Calculated properties

When Sb2Se3 (Pnma) is measured, a = 11.781, b = 3.977, c = 11.631 Å (powder X-ray diffraction, on the paper's own axes).
Task: estimate the r2SCAN-L result for orthorhombic antimony triselenide (space group Pnma).
Answer: lattice constant a 12.449 Å, lattice constant b 4.007 Å and lattice constant c 11.839 Å